| Formula | Space group | System | experiment | Functional | Remark | Result |
|---|---|---|---|---|---|---|
| C$_{6}$H$_{12}$N$_{2}$PdS$_{4}$ | P$\bar{1}$, #2 | -3% (100) biaxial strain | - | DSH | - | calculated smallest direct gap 4.943 eV |
| Pb$_{3}$Sn$_{3}$SSe$_{5}$ | P3m1, #156 | - | - | r²SCAN | - | formation energy -0.54 eV per atom |
| Mg4Zn3CdSe8 | C2 | - | - | r²SCAN | - | hole mass (harmonic mean over directions) 0.430 m_e |
| Mo$_{4}$NiGaS$_{8}$ | F$\bar{4}$3m, #216 | - | - | PBEsol | - | bulk modulus 140 GPa |
| CuAgBiF8 | Cm | - | - | PBEsol | - | volume 15.1 Å³ per atom |
| W$_{2}$RuNi | P4/mmm, #123 | - | - | HSE03 | - | density of states within about 0.2 eV of the Fermi level 0.403 states/eV per atom; mean Fermi velocity 6.817 10⁵ m/s |
| ZrTiGe$_{2}$Se$_{2}$ | P4mm, #99 | in the ZrTiSi$_{2}$Se$_{2}$ lattice | - | PBEsol | - | elastic constant C44 91.41 GPa; Poisson's ratio (Hill average) 0.240; longitudinal speed of sound in a polycrystal 5.989 km/s; transverse speed of sound in a polycrystal 3.503 km/s; elastic Debye temperature 450.9 K |
| LuPt$_{5}$As | P4/mmm, #123 | - | - | PBEsol | - | lowest optical phonon at the zone centre (negative if imaginary) 83.78 cm⁻¹ |
| L12 Pd3Sn | Pm-3m | -1% biaxial strain in the (001) plane | - | r²SCAN | - | energy relative to the unstrained cell 2.346 meV/atom; mean in-plane stress, positive in tension -2.238 GPa |
| Sr$_{2}$PtIn$_{3}$Ga$_{4}$ | P$\bar{4}$m2, #115 | - | - | PBEsol | - | formation energy -0.43 eV per atom |
| C$_{22}$H$_{12}$S$_{4}$ | P$\bar{1}$, #2 | - | volume = 10.92 Å³/atom (93 K, diffraction) | r²SCAN+rVV10+SOC | doubtful: the cell isn't fully relaxed | volume 10.7 Å³ per atom |
| V$_{2}$Sn$_{3}$Se$_{10}$ | P$\bar{3}$m1, #164 | - | - | r²SCAN+D3(BJ) | - | volume 23.9 Å³ per atom |
| ordered Zr$_{0.5}$Ti$_{0.5}$O$_{2}$ | C2/m, #12 | - | ZrTiO4 (Pbcn): formation enthalpy = -2024.1 kJ/mol (298 K) | LDA | - | formation energy -3.53 eV per atom |
| Ru3Ir2Ni2 | R-3m | - | - | r²SCAN | - | density 14.66 g/cm³; mean distance to the nearest neighbour 2.591 Å; lattice constant a 2.662 Å; lattice constant c 44.56 Å; mean distance from the Ni site to its 12 nearest neighbours 2.622 Å |
| CuInTe$_{2}$ | Pmn2$_{1}$, #31 | +3% (001) biaxial strain | unstrained CuInTe2 (chalcopyrite, I-42d): band gap = 0.95 eV (298 K) | optB86b-vdW | - | calculated band gap 0.00 eV |
| CoCu | P3m1, #156 | - | - | LDA | - | orbital moment of the most magnetic element 0.083 μB |
| NbNi | P4/mmm | - | NbNi (phase not stated): formation enthalpy = -45.2 kJ/mol, or -0.234 eV/atom | LDA | - | formation energy -0.17 eV per atom |
| CsCl-type RuGa | - | +0.75% (001) biaxial strain | - | r²SCAN | - | density of states within about 0.2 eV of the Fermi level 0.847 states/eV per atom; mean Fermi velocity 5.044 10⁵ m/s; energy relative to the unstrained cell 1.415 meV/atom; mean in-plane stress, positive in tension 2.319 GPa |
| monoclinic CaGe$_{2}$O$_{5}$ | - | P = 8 GPa | - | HSE06 | - | calculated band gap 5.10 eV |
| W3Pt | Pm-3n | - | - | EAM (force field) | - | volume 16.6 Å³ per atom |
| Sc$_{4}$RhNi$_{2}$Zn | R$\bar{3}$m, #166 | - | - | SevenNet-0 (machine-learned potential) | - | elastic constant C44 17.79 GPa; Poisson's ratio (Hill average) 0.413; longitudinal speed of sound in a polycrystal 4.555 km/s; transverse speed of sound in a polycrystal 1.752 km/s; elastic Debye temperature 230.4 K |
| La$_{2}$NiVO$_{6}$ | R$\bar{3}$, #148 | P = 1.5 GPa | - | PBEsol | - | net magnetic moment 0.10 μB per atom |
| WRu2Al6 | Fmmm | - | - | PET-OMat-S (machine-learned potential) | - | shear modulus (Hill average) 71.67 GPa; Young's modulus (Hill average) 186.0 GPa; Poisson's ratio (Hill average) 0.298; longitudinal speed of sound in a polycrystal 5.989 km/s; transverse speed of sound in a polycrystal 3.214 km/s; elastic Debye temperature 437.5 K |
| Ca$_{2}$ZrTiN$_{4}$ | P4mm, #99 | - | - | r²SCANh | - | calculated smallest direct gap 2.090 eV |
| Pb2CdSeO6 | Fm-3m | - | - | HSE06 | - | calculated band gap 2.16 eV |
| CoNi$_{4}$Pd$_{3}$ | Cmmm, #65 | - | - | r²SCAN+rVV10 | - | density of states within about 0.2 eV of the Fermi level 1.007 states/eV per atom; spin polarisation near the Fermi level -72.57 %; largest spin moment on one atom 2.171 μB |
| BaSrSnBiO6 | F-43m | - | - | LDA | - | density of states within about 0.2 eV of the Fermi level 0.108 states/eV per atom |
| akimotoite (MgSiO$_{3}$) | - | +3% (11$\bar{2}$0) biaxial strain, out-of-plane dimension fixed | - | TASK | - | median energy of the optical transitions 15.81 eV |
| AgIn$_{5}$ | P4/mmm, #123 | - | - | OFR2 | - | density of states within about 0.2 eV of the Fermi level 0.419 states/eV per atom |
| CdHg$_{2}$S$_{2}$Se | R3m, #160 | - | - | vdW-DF-cx | - | shear modulus (Hill average) 10.61 GPa; Young's modulus (Hill average) 29.96 GPa; elastic constant C11 74.20 GPa; elastic constant C12 52.54 GPa; elastic constant C13 43.97 GPa; elastic constant C33 78.13 GPa |
| MgVRh$_{4}$Ga$_{2}$ | P4/mmm, #123 | - | - | LDA | - | density of states within about 0.2 eV of the Fermi level 0.835 states/eV per atom; spin polarisation near the Fermi level 41.31 %; largest spin moment on one atom 0.439 μB; magnetocrystalline anisotropy (positive for an easy axis) 0.027 meV/atom; magnetocrystalline anisotropy per volume (positive for an easy axis) 0.327 MJ/m³; orbital moment of the most magnetic element -0.008 μB |
| TiPtCo2Si4 | Pm | - | - | MACE-MPA-0 (machine-learned potential) | - | shear modulus (Hill average) 51.69 GPa; Young's modulus (Hill average) 139.5 GPa; Poisson's ratio (Hill average) 0.349; longitudinal speed of sound in a polycrystal 5.533 km/s; transverse speed of sound in a polycrystal 2.664 km/s; elastic Debye temperature 374.6 K |